First-principles data

NiGeSi3B28As30 (Cm) was studied in r²SCAN, where its volume equals 14.1 Å³/atom.
Within HSE06, Ni12In6TaTe12 (P-1) is found to have a calculated band gap of 0.00 eV.
a La2Th(101) slab (Immm) was studied in r2SCAN+rVV10, where its work function equals 3.48 eV.
The (100) surface of MgZn4O5 (Pna21) was studied in r²SCAN, where its surface energy equals 1.18 J/m2.
Cs3FeMo2(SO4)6 (P-3) was studied in r2SCAN+U (remark: the magnetic order is undecided), where its largest atomic moment equals 4.08 μB, its magnetisation equals 0.02 T and its lead of parallel spins over the best other order equals -9 meV per magnetic atom.
Within r²SCAN, a RhIrSb(013) slab (Pnma) is found to have a work function of 4.76 eV.
BaAl2O(BO3)2 (Cmcm) was studied in HSE06, where its calculated band gap equals 5.64 eV. In the lab, BaAl2O(BO3)2 (R32) shows an optical gap of 6.19 eV.
Within r²SCAN, the (1-10) surface of GaAl4Cr2V5O18 (P-1) is found to have a surface energy of 1.54 J/m2.
Within r²SCAN, the (201) surface of Li6MgTe4 (P42/nmc) is found to have an ionization energy of 5.00 eV.
Within r2SCAN+rVV10, K2HgCdF6 (P21/c) is found to have a formation energy of -2.46 eV/atom.
Within r²SCAN, Pd5AlI2 (I4/mmm) is found to have a density of 7.94 g/cm³, an energy above competing phases of 4 meV/atom, a cohesive energy of 3.77 eV/atom and a states at Fermi level of 0.26 per eV per atom. As measured, Pd5AlI2 (I4/mmm) has a density of 8.405 g/cm³ (single crystal, X-ray density, X-ray diffraction).
Rb2Ni9In8Ga3 (R-3m) was studied in r2SCAN+rVV10, where its net magnetic moment equals 0.00 μB/atom.